With PET-MAD-S 1.6+D3(BJ) (machine-learned potential), we obtain for Y3Sc5N8 (Cmm2) a mean atomic volume of 12.4 Å³ per atom.
Calculations on Al3Ga3WO12 (R3) with PET-MAD-S 1.6+D3(BJ) (machine-learned potential) yield a mean atomic volume of 9.4 Å³ per atom.
Calculations on Ruddlesden-Popper Sr2SnO4 (I4/mmm) (-1.5% biaxial strain in the (001) plane) with PBE yield a mean atomic volume of 15.0 Å³ per atom.
With EAM (force field), we obtain for NiAl7 (P-6m2) (+1.5% biaxial strain in the (0001) plane) a mean atomic volume of 15.8 Å³ per atom.
With PBEsol, we obtain for CdGa2S4 (Cccm) a mean atomic volume of 20.6 Å³ per atom. In experiments on CdGa2S4 (I-4), the volume is 22.37 Å³/atom (diffraction).
Calculations on cubic BaZrO3 (under 9 GPa pressure) with SevenNet-0 (machine-learned potential) yield a mean atomic volume of 14.6 Å³ per atom. When BaZrO3 (Pm-3m) at ambient pressure is measured, the volume is 14.73 Å³/atom (diffraction).
Calculations on NbVO5 (Cm) (at 4 GPa) with PBEsol yield a mean atomic volume of 12.6 Å³ per atom.
With PBE+D3(BJ), we obtain for HfPtS2Se2 (P3m1) a mean atomic volume of 21.9 Å³ per atom.
With PET-OMat-S (machine-learned potential), we obtain for Ta3Nb4N7 (I4mm) a mean atomic volume of 11.0 Å³ per atom.
Calculations on Sr3MgHF7 (Amm2) with SevenNet-0 (machine-learned potential) yield a mean atomic volume of 15.1 Å³ per atom.
With PBEsol, we obtain for Pt2BeSi (Fm-3m) a mean atomic volume of 12.7 Å³ per atom.
With SevenNet-0 (machine-learned potential), we obtain for α-PbO2-type SnO2 (Pbcn) a mean atomic volume of 12.4 Å³ per atom. In experiments on SnO2 (P42/mnm), the volume is 11.92 Å³/atom (diffraction).